First-principles data

Within AMSET without the carriers' screening of phonons (r²SCAN's bands fitted to HSE06's, with spin-orbit coupling), tetragonal MgSe<sub>4</sub>Zn<sub>3</sub> in I-42m is found to have a mobility of electrons at 600 K by AMSET of 114 cm²/(V s), a peak power factor with electrons at 600 K by AMSET of 3.8 μW/(cm K²), a Seebeck coefficient with 10¹⁹ electrons per cm³ at 600 K by AMSET of -166 μV/K, a peak figure of merit with electrons at 600 K for an assumed lattice of 0.19, a mobility of electrons at 600 K by AMSET along the second-best axis of 111 cm²/(V s) and a rate at which polar phonons scatter electrons in the pure crystal at 600 K of 88.8 per ps.
tetragonal Cl<sub>4</sub>MgTl<sub>2</sub> in I4/mmm was studied in DFT-r2SCAN, where its density equals 4.89 g/cm³, its energy above competing phases equals 8 meV/atom and its cohesive energy equals 3.19 eV/atom.
Within an independent-particle absorption spectrum (r²SCAN, shifted to HSE06's gap), Sr6Y2Al4O15 in C2 (remark: by direct transitions alone, 0.34 eV above the indirect gap) is found to have a photon energy at which absorption reaches 1 per μm of 6.06 eV.
Li5AsSe4Br2 in Amm2 was studied in r²SCAN+rVV10, where its net moment equals 0.00 μB/atom.
In experiments on LaZnAsO (P4/nmm), the band gap is 1.5 eV (tetragonal ZrCuSiAs-type, quoted from earlier work). ZrCuSiAs-type LaZnAsO in P4/nmm was studied in DFT-HSE06, where its calculated least direct gap equals 1.35 eV, its density equals 6.41 g/cm³ and its energy above competing phases equals -119 meV/atom.
Within r²SCAN+rVV10, K2HgSnTe4 in I-42m is found to have a lattice thermal conductivity along a at 300 K by the Boltzmann equation in r2SCAN of 0.55 W/(m K), a lattice thermal conductivity along b at 300 K by the Boltzmann equation in r2SCAN of 0.55 W/(m K), a lattice thermal conductivity along c at 300 K by the Boltzmann equation in r2SCAN of 1.11 W/(m K), a free path beyond which half of the heat is carried at 300 K by the Boltzmann equation in r2SCAN of 13.8 nm, a mean lattice thermal conductivity with one isotope of each element at 300 K by the Boltzmann equation in r2SCAN of 0.74 W/(m K) and a share of the heat-carrying phonons' scattering that is by four-phonon collisions at 300 K by the Boltzmann equation in r2SCAN of 12.6 %.
MgCdTe2 in P-4m2 was studied in DD-RSH-CAM with spin-orbit coupling, where its calculated band gap equals 2.57 eV.
The (0001) face of rhombohedral KSbO<sub>3</sub> (potassium metaantimonate) in R-3 was studied in DFT-r2SCAN, where its ionization energy equals 4.15 eV.
Within ensemble Monte Carlo (on r²SCAN's valleys corrected by HSE06), Cu2ZnSiTeSe3 in Cm is found to have a drift velocity of electrons at 100 kV/cm of 0.83 10⁷ cm/s.
Within ensemble Monte Carlo (on r²SCAN's valleys corrected by HSE06, with an input set by hand), tetragonal AlNaS<sub>2</sub> in I-42d (bands: hse06, direction: fastest, kelvin: 300, field: 100, length: 50, screening: 0.04) (remark: with an input chosen by hand) is found to have a mean velocity of electrons over their first 50 nm at 100 kV/cm of 1.62 10⁷ cm/s and an electron mobility along the field by Monte Carlo of 360 cm²/(V s).
MgAl10GeN12 in P-42m was studied in fully quasi-harmonic phonons in HSE06 (with r²SCAN's k-mesh correction), where its mean linear thermal expansion at 300 K in the full quasi-harmonic approximation by HSE06 equals 3.3 10⁻⁶/K.
The (11-20) surface of Ga3SiCN3 in P3m1 was studied in DFT-r2SCAN, where its ionization energy equals 5.40 eV.
tetragonal AgAl<sub>2</sub>Sc(111) surface in P4/mmm was studied in DFT-r2SCAN, where its work function equals 3.77 eV.
orthorhombic Ba<sub>2</sub>N<sub>3</sub>V in Cmce was studied in HSE06 with spin-orbit coupling where it matters, over all directions, where its mean electron mass equals 0.71 m_e.
rhombohedral Be<sub>3</sub>CdSe<sub>4</sub> in R3m was studied in Boltzmann equation in r²SCAN, where its share of the lattice thermal conductivity that is tunnelling between modes at 300 K by the Boltzmann equation in r2SCAN equals 1.19 %, its ratio of the best direction's lattice thermal conductivity to the worst's at 300 K by the Boltzmann equation in r2SCAN equals 2.30, its lattice thermal conductivity in its worst direction at 300 K by the Boltzmann equation in r2SCAN equals 5.91 W/(m K), its mean width of the phonons, as a share of their frequency, at 300 K by the Boltzmann equation in r2SCAN equals 0.97 % and its mean lattice thermal conductivity in r2SCAN at 300 K equals 11.0 W/(m K).
Within DFT-r2SCAN, monoclinic As<sub>3</sub>GeInZn in Cm is found to have a shear modulus of 36 GPa and a Young's modulus of 92 GPa.
Within strained cells' stresses (r²SCAN), HT-clinoenstatite magnesium metasilicate is found to have a longitudinal modulus, as AMSET was given it of 215 GPa.
Within phonons alone in PBEsol, with the spins held in order, at 300 K, tetragonal Co<sub>4</sub>FeNi<sub>7</sub> in P4/mmm is found to have a phonon-limited resistivity at 300 K of 2.04 μΩ cm and a phonon-limited mean free path of electrons at 300 K of 67.5 nm.
Experimentally, MnAl2O4 (Fd-3m) has a bulk modulus of 200 GPa (single crystal, Brillouin scattering). manganese aluminate spinel was studied in r²SCAN+U, where its bulk modulus equals 199 GPa.
CuGaTeS in Cc was studied in HSEsol, where its net moment equals 0.00 μB/atom.
Within DFT-HSE06, NaCuTiS3 in Pnma is found to have a calculated least direct gap of 0.93 eV.
Within DFT-r2SCAN, Fe5CoGa2 in P-4m2 is found to have a volume of 12.0 Å³/atom.
Within DFT-HSE06, zircon-type YAsO4 in I41/amd is found to have a lattice thermal conductivity in its best direction at 300 K by the Boltzmann equation in HSE06 of 16.75 W/(m K).
Within Boltzmann equation in r²SCAN+rVV10, MgCd2Se3 in Imm2 is found to have a share of the lattice thermal conductivity that is tunnelling between modes at 300 K by the Boltzmann equation in r2SCAN of 1.66 %, a ratio of the best direction's lattice thermal conductivity to the worst's at 300 K by the Boltzmann equation in r2SCAN of 1.32, a lattice thermal conductivity in its worst direction at 300 K by the Boltzmann equation in r2SCAN of 4.34 W/(m K), a mean width of the phonons, as a share of their frequency, at 300 K by the Boltzmann equation in r2SCAN of 1.74 % and a mean lattice thermal conductivity at 300 K by the Boltzmann equation in r2SCAN of 4.98 W/(m K).